Formula; Space group; Method; Atomic volume [Å^3/atom]; experimental value
Mg5RuTe36O78; P3, #143; r2SCAN meta-GGA; 14.4; -
CsKAgSeCl; Cmc21; r²SCAN+rVV10; 32.0; -
BaBi2S4; Pnma, #62; HSE06 hybrid DFT; 27.3; -
Na2B7C2N4H3; Pm, #6; HSE06 hybrid DFT; 9.8; -
Na4Zr4In3N2; P3m1, #156; r²SCAN+rVV10; 21.9; -
Y2BeTe4; Pnma; r²SCAN+rVV10; 32.1; -
Hf14Ge3N12; P-6m2, #187; r2SCAN meta-GGA; 12.9; -
NiNb7S16; P2/m, #10; r²SCAN+rVV10; 19.1; -
PdGaF7; P21/c, #14; r²SCAN+rVV10; 11.6; -
BiO2 (bismuth dioxide); Pbcn, #60; r2SCAN meta-GGA; 14.6; BiO2 (P21/m): volume 23.80 Å³/atom (298 K, diffraction)
B3As2P; Cc, #9; HSE06+D3; 12.5; -
PbNi2SnO6; R3, #146; r²SCAN+U; 11.5; -